Simulation summary

At the PBEsol level, Hg2AsBr (P3m1, no. 156) (remark: without LO-TO splitting) shows a highest zone-center phonon of 190 cm-1. At the GFN1-xTB (tight binding) level, CSi3 (P-4m2, no. 115) (remark: without LO-TO splitting) shows a highest zone-center phonon of 525 cm-1. At the PET-OMat-S (machine-learned potential) level, PbSiGe2 (P-4m2, no. 115) (remark: without LO-TO splitting) shows a highest zone-center phonon of 333 cm-1. According to PBE, SbBa3 (Fm-3m, no. 225) (remark: without LO-TO splitting) has a highest zone-center phonon of 78 cm-1. According to SevenNet-l3i5 (machine-learned potential), AuHgSn8 (C222) (remark: without LO-TO splitting) has a highest zone-center phonon of 126 cm-1. According to PET-MAD-S 1.6 (machine-learned potential), Li2PdAl (F-43m, no. 216) (remark: without LO-TO splitting) has a highest zone-center phonon of 434 cm-1. Measurements on unstrained NbTe2 (monoclinic distorted 1T, C2/m) find a highest zone-centre phonon of 254.1 cm⁻¹ (Raman spectroscopy). At the vdW-DF-C09 level, 1T-NbTe2 (P-3m1, no. 164) ((0001) in-plane biaxial strain of +3%) (remark: without LO-TO splitting) shows a highest zone-center phonon of 241 cm-1. At the PET-OMAD-S+D3(BJ) (machine-learned potential) level, PbCdI4 (P3m1, no. 156) ((0001) in-plane biaxial strain of +2.4%) (remark: without LO-TO splitting) shows a highest zone-center phonon of 133 cm-1.